Calculated properties

Al$_3$B$_5$Ge (space group Amm2, orthorhombic) by RPBE → computed E$_g$ 0.00 eV
InGaNAs (space group I2$_1$2$_1$2$_1$, orthorhombic) by PBE → enthalpy of formation 0.03 eV per atom
zinc silicon nitride (ZnSiN$_2$) (space group R3m, rhombohedral), external pressure of 6 GPa by PBE+D3(BJ) (remark: doubtful) → orientationally averaged electronic relative permittivity ε$_r$,∞ 5.792
bixbyite Al2O3 (space group Ia-3) by LDA → hole eff. mass (directional harmonic avg.) 2.914 m_0
Ta2Mo4CN5 (space group P3m1), +2% biaxial strain in the (0001) plane by LDA → electronic DOS in a window of about ±0.4 eV centered on the Fermi energy 0.408 states/eV per atom
CaZrTa$_2$O$_8$ (space group C2, monoclinic) by PBEsol → enthalpy of formation -3.16 eV per atom
Pt$_3$Cd$_3$Sn$_2$ (space group Pm, monoclinic), biaxial ε$_∥$ = -2%, (001) plane by PBEsol → electronic DOS in a window of about ±0.2 eV centered on the Fermi energy 0.335 states/eV per atom, mean in-plane stress (negative in compression) -1.949 GPa
BN, sheet by HSE06@PBE → IP 6.64 eV
Sr$_2$MnFeO$_6$ (space group P4/mmm, tetragonal), strained +2.25% in shear between [110] and [001] by SevenNet-l3i5 (machine-learned potential) → strain energy 1.446 meV/atom, shearing stress 1.729 GPa
MgZnO$_2$ (space group Pm, monoclinic) by HSE06@PBE → computed direct band gap 3.560 eV; vs lab value: MgZnO2 (alloy, P63mc): band gap = 4.5 eV (film)
tungstia (WO$_3$) (space group Pm$\bar{3}$m, cubic) by PET-OMAD-S (machine-learned potential) → cell volume per atom 13.8 Å³ per atom; vs lab value: WO3 (P21/c): volume = 13.24 Å³/atom (diffraction)
VPtTe$_4$ (space group P2/m, monoclinic) by PBEsol → unit-cell edge length a 5.699 angstrom, lattice constant b 3.828 angstrom, c 6.847 angstrom, crystallographic density D$_x$ 8.410 g/cm3, ⟨d$_{NN}$⟩ 2.684 angstrom, cell angle beta (conventional cell) 91.02 °
ScAlN$_2$ (space group P3m1, trigonal) by r2SCAN (remark: doubtful) → hole eff. mass (directional harmonic avg.) 4.308 m_0
InGaN$_2$ (space group P3m1, trigonal), [11$\bar{2}$0] axis strained uniaxially by -0.5% by GW (G0W0@PBE) → computed E$_g$ 0.86 eV; vs lab value: In0.5Ga0.5N (alloy, wurtzite, P63mc): band gap = 1.75 eV (film, 295 K, optical absorption)
rhombohedral Sb (space group R-3m), -0.5% uniaxial strain along [11-20] by PBEsol → unit-cell edge length a 4.312 angstrom, c 11.04 angstrom, crystallographic density D$_x$ 6.851 g/cm3, ⟨d$_{NN}$⟩ 2.917 angstrom, shortest Sb–neighbor distance in the first coordination shell 2.917 angstrom, largest Sb–ligand distance in the first coordination shell 3.285 angstrom; vs lab value: unstrained Sb (trigonal, R-3m): a = 4.307, c = 11.273 Å, density = 6.62 g/cm³ (293 K)
westerveldite (iron monoarsenide), +1.5% (100) biaxial strain, out-of-plane dimension fixed by PBE → largest on-site spin moment 1.337 μB; vs lab value: unstrained FeAs (MnP type, Pnma): ordered moment = 0.5 μB (for Fe, double helix magnetic order)
CeOS (space group F$\bar{4}$3m, cubic) by r²SCAN+D3(BJ) → cell volume per atom 18.5 Å³ per atom
SbNbO4 (space group Cmmm) by HSE06 → computed E$_g$ 0.90 eV; vs lab value: SbNbO4 (Pna21): band gap = 3.1 eV (powder)
CoPtSi2 (space group P21) by PBE → unit-cell edge length a 4.587 angstrom, lattice constant b 4.676 angstrom, c 4.792 angstrom, crystallographic density D$_x$ 10.03 g/cm3, ⟨d$_{NN}$⟩ 2.365 angstrom, cell angle beta (conventional cell) 91.52 °
Sn$_2$Ge$_2$SeS$_2$Te (space group Pm, monoclinic), [001] axis strained uniaxially by -0.8% by rev-vdW-DF2 → effective mass of electrons 0.49 m_0
W$_2$SiN (space group P4/mmm, tetragonal), using the Nb$_2$SiN cell parameters by PBE → electronic DOS in a window of about ±0.2 eV centered on the Fermi energy 0.907 states/eV per atom, Fermi-surface average of v$_F$ 3.773 10⁵ m/s
Ti$_3$Ta$_2$Al$_{11}$ (space group P4mm, tetragonal) by PBEsol → enthalpy of formation -0.36 eV per atom
WMoS2Se2 (space group P3m1), +3.6% shear strain between [11-20] and [0001] by HSE06@PBE → computed E$_g$ 1.12 eV; vs lab value: WMoS2Se2 (alloy, P63/mmc): optical gap = 1.74 eV (nanostructure, UV-Vis absorbance)
BaPdCdGa$_2$ (space group P4/nmm, tetragonal) by rSCAN → electronic DOS in a window of about ±0.2 eV centered on the Fermi energy 0.625 states/eV per atom
Ti7NiSi8 (space group Cm), -4.5% biaxial strain in the (001) plane, other dimensions held by PBE → computed E$_g$ 0.00 eV
AlGaO$_3$ (space group R3c, rhombohedral) by LDA → enthalpy of formation -2.80 eV per atom
Al2Ga2PAs3 (space group Pm) by PBEsol → cell volume per atom 22.1 Å³ per atom
HfTiCl$_8$ (space group P2, monoclinic), [001] axis strained uniaxially by -1.5% by PBE+D3(BJ) → largest Cl–ligand distance in the first coordination shell 2.647 angstrom, average transverse strain 0.467 %
La$_2$Ni$_8$GaCu (space group P$\bar{6}$m2, hexagonal) by MACE-MPA-0 (machine-learned potential) → VRH shear modulus G 54.10 GPa, VRH Young's modulus 141.9 GPa, elastic stiffness coefficient c$_{11}$ 188.2 GPa, elastic stiffness coefficient c$_{12}$ 95.59 GPa, elastic stiffness coefficient c$_{13}$ 83.03 GPa, elastic stiffness coefficient c$_{33}$ 232.9 GPa
Sc3InN4 (space group Cmmm), +2.4% biaxial strain in the (001) plane by LDA → effective mass of electrons 0.25 m_0
BiMn$_2$ScO$_6$ (space group R3, rhombohedral), biaxial ε$_∥$ = -0.8%, (0001) plane by MACE-MPA-0 (machine-learned potential) → strain energy 1.315 meV/atom, mean in-plane stress (negative in compression) -2.141 GPa
PdAu2Sn (space group Fm-3m) by RPBE → electronic DOS in a window of about ±0.2 eV centered on the Fermi energy 0.537 states/eV per atom, Fermi-surface average of v$_F$ 6.210 10⁵ m/s